Simulation summary

Compound	Space group	System	Method	Remark	Result	expt.
CuNbO3	R-3	-	MS2	doubtful: it includes the strain energy of another functional's geometry	formation energy from the elements -1.86 eV atom⁻¹	-
orthorhombic BiIn2O8Sb	Immm	-	DFT-r2SCAN	-	Debye temperature from elastic constants 443.1 K	-
orthorhombic In2GaS (indium gallium sulfide)	Cmcm	under biaxial strain of -1% in the (010) plane	DFT-HSE06	-	calculated E_gap 0.00 eV	-
monoclinic GaS2Sc4Se	P2/m	-	DFT-HSE06	-	D(E) averaged from about 0.2 eV below to about 0.2 eV above E_F 0.329 states/eV per atom	-
orthorhombic Ba-Ag-Pd compound BaAg2Pd	Cmcm	-	DFT-r2SCAN	-	D(E) averaged from about 0.2 eV below to about 0.2 eV above E_F 0.355 states/eV per atom	-
monoclinic C4H4O2	P2_1	under biaxial strain of +2% in the (001) plane	r2SCAN+rVV10	-	calculated smallest valence-to-conduction band gap at the same k-point 3.939 eV	-
orthorhombic As2CsMg3PZn	Pmm2	under biaxial strain of -1% in the (010) plane	SCAN0	-	energy at which optical absorption first reaches 10 per micrometre 3.716 eV; reflectance at 589 nm 20.94 %; optical constant n at 589 nm 2.687; extinction coefficient at 589 nm 0.000; optical constant n at 193 nm 2.003; extinction coefficient at 193 nm 2.499	-
monoclinic Co-Cu compound CoCu	C2	-	rSCAN	-	net spin moment 0.87 μ_B/atom	-
orthorhombic SrSnS2 (strontium tin sulfide)	Pmc2_1	-	mBEEF	-	average volume per atom 27.5 A^3/atom	-
triclinic Ag-Al compound Ag7Al	P-1	-	DFT-HSE06	doubtful: it includes the strain energy of another functional's geometry	formation energy from the elements -0.03 eV atom⁻¹	-
monoclinic In-Cu-Sn-Bi compound InCu2SnBi	C2/m	-	DFT-PBEsol	-	lowest q = 0 optical phonon frequency ν_opt (minus sign if imaginary) 38.22 1/cm	-
antiperovskite Ca3OSn	Pm-3m	under biaxial strain of -0.75% in the (110) plane	OFR2	-	average volume per atom 21.6 A^3/atom	unstrained Ca3OSn (Pm-3m): volume = 22.59 Å³/atom (diffraction)
TaW4Cr4	I4/mmm	-2% biaxial strain in the (001) plane	DFT-PBEsol	-	average volume per atom 13.7 A^3/atom	-
trigonal Nb3CrAl2C2 (niobium chromium aluminum carbide)	P3m1	-	DFT-PBEsol	-	lowest q = 0 optical phonon frequency ν_opt (minus sign if imaginary) 88.33 1/cm	-
monoclinic Ba-Cu-In compound BaCuIn	C2/m	-	DFT-PBEsol	-	average volume per atom 26.7 A^3/atom	-
trigonal Mg3Se5TeZn3	P3m1	-	BLYP	-	CBM effective mass 0.15 m_e	-
orthorhombic Pb4Sn3S7 (lead tin sulfide)	Imm2	-3% [100] uniaxial strain	DFT-r2SCAN	-	average volume per atom 25.5 A^3/atom	-
tetragonal Cr-Pd compound CrPd3	I4/mmm	-2.4% (001) biaxial strain, out-of-plane dimension fixed	DFT-r2SCAN	doubtful	E_strained − E_unstrained 20.30 meV atom⁻¹; ⟨σ_∥⟩ (tension positive) -9.710 GPa	-
AuNiP	P4/nmm	-	DFT-PBEsol	without LO-TO splitting	maximum zone-center phonon frequency (no LO-TO splitting) 343 1/cm	-
orthorhombic W3MoS8 (tungsten molybdenum sulfide)	Imm2	under biaxial strain of -2% in the (010) plane	GFN1-xTB (tight binding)	doubtful: it relaxed to a cell whose proportions differ from the given one's by over 8%	average volume per atom 16.6 A^3/atom	-
tetragonal Nb-W-Mo compound Nb5W4Mo	P4/mmm	-	SevenNet-l3i5 (machine-learned potential)	-	average volume per atom 17.1 A^3/atom	-
orthorhombic SeTe7Zn8	Pmm2	-	DFT-PBEsol	-	lowest q = 0 optical phonon frequency ν_opt (minus sign if imaginary) 41.08 1/cm	-
tetragonal Pu-Ga compound PuGa	I4/mmm	-	v2-sregTM	-	net spin moment 2.71 μ_B/atom	-
NbFeNi	Pma2	-	DFT-HSE06	-	net spin moment 1.39 μ_B/atom	-